Formula & Symmetry & Case & Theory & Result & experiment \\
\hline
CaF2-type nickel disilicide & - & [110] axis strained uniaxially by +1% & r²SCAN+rVV10 & V/N 13 Å^3/atom & unstrained NiSi2 (Fm-3m): volume 13.17 Å³/atom (diffraction) \\
tetragonal AlB$_3$N$_4$ & P-4m2, #115 & +3.6% equibiaxial strain in (001), other strain components zero & B1WC & calculated direct band gap 4.467 eV & - \\
rhombohedral MgCdHg$_3$S$_5$ & R3m, #160 & under biaxial strain of -3% in the (10-10) plane & HSE & calculated band gap E$_g$ 1.0 eV & - \\
rhombohedral In2LaNaI6 & R3 & - & GGA-PBEsol & calculated direct band gap 2.267 eV & - \\
orthorhombic Fe$_6$Ga$_3$AlV$_2$ & Immm, #71 & - & GGA-PBEsol & magnetic moment per atom 0.1 μ_B/atom & - \\
tetragonal VPd$_2$Au & P4/mmm, #123 & - & MS1 & E$_f$ -0.3 eV per atom & - \\
cubic discandium carbide & Fd-3m, #227 & with the lattice vectors of Hf$_2$C & GGA-PBEsol & density of states within about 0.4 eV of the Fermi energy 0.777 states/eV per atom & - \\
Ge2Bi2Se5 & R3m & - & r²SCAN+rVV10 & V/N 27 Å^3/atom & - \\
orthorhombic Mo$_2$PtNi & Pmm2, #25 & - & rSCAN & density of states within about 0.2 eV of the Fermi energy 0.763 states/eV per atom; Fermi velocity averaged over the Fermi surface 3.560 10⁵ m/s & - \\
trigonal SrIr$_2$O$_6$ & P-31m, #162 & - & rSCAN & magnetic moment per atom 0.2 μ_B/atom & - \\
beta-lutetium pyrosilicate & - & at a pressure of 8 GPa & r²SCAN-L & calculated band gap E$_g$ 5.0 eV & Lu2Si2O7 (C2/m) at ambient pressure: optical gap 7.15 eV (10 K, exciton peak in synchrotron VUV luminescence excitation) \\
trigonal MgZn$_5$O$_6$ & P31m, #157 & - & DD-RSH-CAM & calculated direct band gap 4.592 eV & - \\
Ca4N2ClI & R-3m & - & GAM & bulk elastic modulus 51 GPa & - \\
trigonal InAl$_5$AsSb$_5$ & P3m1, #156 & - & HSE & wavenumber of the lowest-lying optical phonon at the Brillouin zone centre (negative if imaginary) 32.83 cm-1 & - \\
tetragonal Ba$_2$Lu$_2$O$_5$ & P4/mmm, #123 & under biaxial strain of +3% in the (001) plane & r²SCAN & average high-frequency dielectric constant 4.003; zero-frequency electronic refractive index (directional average) 2.001; extraordinary minus ordinary refractive index 0.039 & - \\
trigonal Ga$_4$B$_2$As$_3$Sb$_3$ & P3m1, #156 & +1.5% equibiaxial strain in (0001), other strain components zero & GGA-PBEsol & wavenumber of the lowest-lying optical phonon at the Brillouin zone centre (negative if imaginary) 32.33 cm-1 & - \\